{"formula": "Hf2WB2", "sg": "P4/mbm", "case": "on the lattice of Ta2WB2", "xc": "r2SCAN", "electrical resistivity at 300 K [micro-ohm cm]": 11.0}
{"formula": "AlB2-type zirconium diboride", "case": "shear strain of +4.5% between the [0001] and [1-100] directions", "xc": "r2SCAN", "electrical resistivity at 300 K [micro-ohm cm]": 5.4, "experimental value": "unstrained ZrB2 (AlB2 type, P6/mmm): resistivity = 9.2 μΩ cm (293 K)"}
{"formula": "YPdZnGa₂", "sg": "I-4m2", "xc": "PBEsol", "electrical resistivity at 300 K [micro-ohm cm]": 23.7}
{"formula": "TiVSi₂", "sg": "Pmc2₁", "xc": "PBEsol", "electrical resistivity at 300 K [micro-ohm cm]": 63.8}
{"formula": "Mg2NbPd3", "sg": "P4/mmm", "xc": "PBEsol", "electrical resistivity at 300 K [micro-ohm cm]": 14.3}
{"formula": "Zr₂CO", "sg": "R-3m", "case": "+0.5% [0001] uniaxial strain", "xc": "r2SCAN", "electrical resistivity at 300 K [micro-ohm cm]": 17.1}
{"formula": "Sc3C2", "sg": "P-3m1", "xc": "PBEsol", "remark": "doubtful", "electrical resistivity at 300 K [micro-ohm cm]": 77.3}
{"formula": "Zr2CS MAX phase", "sg": "P63/mmc", "xc": "r2SCAN", "electrical resistivity at 300 K [micro-ohm cm]": 16.0, "experimental value": "resistivity = 176 μΩ cm (211 MAX phase, hexagonal, ceramic, 99.2% dense, 293.15 K, four-probe)"}
{"formula": "MgTi₂C", "sg": "R3m", "xc": "PBEsol", "electrical resistivity at 300 K [micro-ohm cm]": 23.7}
{"formula": "nitinol (TiNi)", "sg": "Pnma", "case": "at the lattice parameters of TiIr", "xc": "PBEsol", "remark": "doubtful", "electrical resistivity at 300 K [micro-ohm cm]": 151.1, "experimental value": "unstrained TiNi (phase not stated): resistivity = 100 μΩ cm"}
{"formula": "Ta₃Mo₅", "sg": "P-4m2", "xc": "PBEsol", "electrical resistivity at 300 K [micro-ohm cm]": 5.5}
{"formula": "BaSrPtGe", "sg": "R3m", "xc": "PBEsol", "electrical resistivity at 300 K [micro-ohm cm]": 63.5}
{"formula": "BaSrMg", "sg": "F-43m", "xc": "r2SCAN", "remark": "doubtful: two programs disagree under PBEsol", "electrical resistivity at 300 K [micro-ohm cm]": 115.7}
{"formula": "TaAu3", "sg": "P63/mmc", "case": "on the lattice of TaRh3", "xc": "r2SCAN", "electrical resistivity at 300 K [micro-ohm cm]": 52.9}
{"formula": "PtPd₃", "sg": "P-6m2", "xc": "PBEsol", "electrical resistivity at 300 K [micro-ohm cm]": 18.1}
{"formula": "Mg₂NbRh₄In", "sg": "P4/mmm", "xc": "PBEsol", "electrical resistivity at 300 K [micro-ohm cm]": 13.3}
{"formula": "Sc₃Ru₂Pt", "sg": "Cmmm", "xc": "PBEsol", "electrical resistivity at 300 K [micro-ohm cm]": 5.2}
{"formula": "TaAu", "sg": "P4/mmm", "xc": "PBEsol", "electrical resistivity at 300 K [micro-ohm cm]": 12.6}
{"formula": "NiRh₂Zn₃", "sg": "P4/mmm", "xc": "r2SCAN", "electrical resistivity at 300 K [micro-ohm cm]": 5.7}
{"formula": "Ir₂Pt", "sg": "Immm", "case": "at the lattice parameters of Ir₂Ni", "xc": "r2SCAN", "electrical resistivity at 300 K [micro-ohm cm]": 4.9}
{"formula": "Ti₄GaSnN₂", "sg": "P-6m2", "xc": "PBEsol", "electrical resistivity at 300 K [micro-ohm cm]": 24.4}
{"formula": "Ta₃ZrN₄", "sg": "P-6m2", "case": "at the lattice parameters of Ta₃NbN₄", "xc": "PBEsol", "electrical resistivity at 300 K [micro-ohm cm]": 22.0}
{"formula": "Ag₃Sn", "sg": "I4/mmm", "xc": "r2SCAN", "electrical resistivity at 300 K [micro-ohm cm]": 10.1, "experimental value": "Ag3Sn (Cu3Ti type (oP8), Pmmn): resistivity = 12.5 μΩ cm"}
{"formula": "Mg3Rh4Al", "sg": "P4/mmm", "xc": "PBEsol", "electrical resistivity at 300 K [micro-ohm cm]": 5.5}